{"formula": "WMoS₂Se₂", "sg": "P-6m2", "measured": "WMoS2Se2 (alloy, P63/mmc): optical gap 1.74 eV (nanostructure, UV-Vis absorbance)", "xc": "HSEsol", "remark": "doubtful: the step to a band edge, which was taken from another method's bands, may not hold here", "calculated largest spacing between adjacent energy levels near the Fermi level [eV]": 1.009, "calculated energy gap between occupied and unoccupied states [eV]": 1.009}
{"formula": "CoF2", "sg": "P42/mnm", "case": "Al substituting for Co, under -1.6% of biaxial strain in the (001) plane, 1 in 8", "xc": "DFT (r2SCAN)", "remark": "doubtful", "calculated largest spacing between adjacent energy levels near the Fermi level [eV]": 1.024}
{"formula": "Bi₄SeTe₅", "case": "neutral vacant bismuth site (next to 2 Se and 4 Te) in a sheet, 20-atom cell", "xc": "HSE06+D3(BJ)", "remark": "doubtful: the cell, or its vacuum, may be too small for this result", "calculated largest spacing between adjacent energy levels near the Fermi level [eV]": 1.330, "calculated energy gap between occupied and unoccupied states [eV]": 0.043, "net spin magnetization integrated over the cell [μB]": 1, "max. atomic spin moment ms [μB]": 0.182}
{"formula": "Al₂PAs", "sg": "Pm", "xc": "r²SCAN0", "calculated largest spacing between adjacent energy levels near the Fermi level [eV]": 2.984, "calculated energy gap between occupied and unoccupied states [eV]": 2.984}